Computed values

Calculations on Ga2In2PSb3 (space group R3m) with LAK yield a density of electronic states g(E) within roughly 0.2 eV on either side of the Fermi level of 0.067 states/eV per atom. As measured, TiN (Fm-3m) has a volume of 9.51 Å³/atom (diffraction). With PET-OMat-S (machine-learned potential), we obtain for rock-salt TiN (space group Fm-3m) a volume per atom of 9.6 Å³/atom. Calculations on MoVSe4 (molybdenum vanadium selenide) (space group P-6m2) with DFT (LDA) yield a density of electronic states g(E) within roughly 0.2 eV on either side of the Fermi level of 0.353 states/eV per atom, a spin polarization around the Fermi energy of -26.16 % and a largest atomic spin magnetic moment of 0.816 μ_B. With PET-OMAD-S (machine-learned potential), we obtain for the Ti-Pt-Cu-Al compound Ti3Pt2CuAl6 (space group Imm2) (+1% biaxial strain in the (010) plane) a volume per atom of 15.0 Å³/atom. With DFT (r2SCAN), we obtain for Ta5TiC6 (space group C2/m) (-1.5% biaxial strain in the (001) plane) a density of electronic states g(E) within roughly 0.4 eV on either side of the Fermi level of 0.298 states/eV per atom, an elastic strain energy of 10.57 meV per atom and a half-trace of the in-plane stress tensor (compression negative) of -10.33 GPa. Calculations on Ba2ZrHfO6 (barium zirconium hafnium oxide) (space group Fm-3m) with PBE+rVV10L yield an electron effective mass m* of 0.49 m_0. With HSE06@PBE, we obtain for beta-Ge3N4 (space group P63/m) (+2.4% uniaxial strain along [1-100]) a theoretical VBM–CBM gap of 3.46 eV. Calculations on SnGeO4 (space group Cmmm) (+3% uniaxial strain along [001]) with rigid-ion Morse (force field) (remark: without LO-TO splitting) yield a top zone-centre optical mode of 911 cm⁻¹. With PBE+D3(BJ), we obtain for ordered GaTe0.5Se0.5 (space group P-6m2) (+1.6% uniaxial strain along [1-100]) (remark: without LO-TO splitting) a top zone-centre optical mode of 291 cm⁻¹. With PET-MAD-S 1.6 (machine-learned potential), we obtain for TaVC2 (tantalum vanadium carbide) (space group P6_3mc) a volume per atom of 12.1 Å³/atom. With DFT-PBEsol, we obtain for Pb4BeS4Se (space group Cm) an electron effective mass m* of 0.27 m_0. Calculations on an ultrathin sheet of CdSiSeTe2 (+1% uniaxial strain in its plane, at right angles to a shortest lattice vector) with WC (remark: doubtful) yield a density of electronic states g(E) within roughly 0.2 eV on either side of the Fermi level of 0.369 states/eV per atom. Experimentally, unstrained SiO2 (α-quartz, P3121) has a band gap of 8.9 eV. Calculations on beta-tridymite silica (space group P6_3/mmc) (-2.4% biaxial strain in the (0001) plane) with PBE0@PBE yield a theoretical VBM–CBM gap of 7.81 eV. Calculations on CoNiSi4 (space group R-3m) with DFT-PBE yield a volume per atom of 13.0 Å³/atom. With PBE+D3(BJ), we obtain for Ta2Mo2S5Se3 (space group Pm) (+3% shear strain between [100] and [010]) an average distance from each atom to its closest neighbor of 2.447 Å, a minimum first-shell distance around Ta of 2.421 Å and a maximum distance from Ta to its first-shell neighbors of 2.590 Å. With PET-OMat-S (machine-learned potential), we obtain for In2Al2P3Sb (space group Amm2) a lowest zone-center optical phonon frequency (negative if imaginary) of 38.86 cm⁻¹.